DFT results

compound & symmetry & experiment & theory & result \\
\hline
BaSrZr2O3N2 & P4/nmm & - & r2SCAN meta-GGA & shear modulus 69.2 GPa; Young's modulus 178 GPa \\
NaLiSiO3 & Cc & - & r2SCAN meta-GGA & electronic permittivity by r2SCAN 2.45 \\
LiAl(CO3)2 & R-3 & - & r2SCAN meta-GGA & density 2.95 g/cm³; energy above competing phases -48 meV/atom; cohesive energy 5.84 eV/atom \\
W2TeSeS2 & Pmn21 & - & vdW-DF3-opt2 & calculated excess of a free layer's least direct gap over its band gap 0.08 eV; depth of a free layer's highest filled level below the vacuum's 5.53 eV; step in the vacuum level across a free layer 1.13 eV; calculated excess of a free layer's band gap over the crystal's 0.86 eV; net moment of a free layer 0 μB per nm² \\
KGeH3 & R3m & - & r2SCAN meta-GGA & volume 18.7 Å³/atom \\
Ni2Si3B & R3m & - & r2SCAN meta-GGA & density 5.01 g/cm³; cohesive energy 5.06 eV/atom; states at Fermi level 0.151 per eV per atom \\
ThPb & P4/mmm & ThPb (I41/amd): volume = 29.15 Å³/atom (diffraction) & r2SCAN meta-GGA & volume 30.1 Å³/atom \\
HoAu4 & P21/m & - & DFT (PBE) & density 16.17 g/cm³; energy above competing phases 31 meV/atom; states at Fermi level 0.39 per eV per atom \\
KFeAs & P4/nmm & - & r2SCAN meta-GGA & volume 23.1 Å³/atom \\
K2Cu3FeS4 & P42/nnm & - & r2SCAN meta-GGA & formation energy -0.81 eV/atom \\
KLiS & P4/nmm & - & r²SCAN+rVV10 & density 2.04 g/cm³; energy above competing phases -51 meV/atom; cohesive energy 3.32 eV/atom \\
Co2Ni2Be3Si3 & P-3m1 & - & r2SCAN meta-GGA & density 5.31 g/cm³; energy above competing phases 81 meV/atom; cohesive energy 4.78 eV/atom; states at Fermi level 0.46 per eV per atom \\
Cs3Bi2Br9 & R3m & Cs3Bi2Br9 (P-3m1): volume = 38.79 Å³/atom (diffraction) & r²SCAN+rVV10 & volume 37.0 Å³/atom \\
YNbN2 & P63/mmc & - & r2SCAN meta-GGA & formation energy -1.65 eV/atom \\
Cs4Ag2F13 & C2/m & - & r²SCAN+rVV10 & density 4.67 g/cm³; energy above competing phases 16 meV/atom; cohesive energy 3.05 eV/atom \\
Co2MnSn & Fm-3m & volume = 13.57 Å³/atom (diffraction) & DFT (PBE) & volume 13.4 Å³/atom \\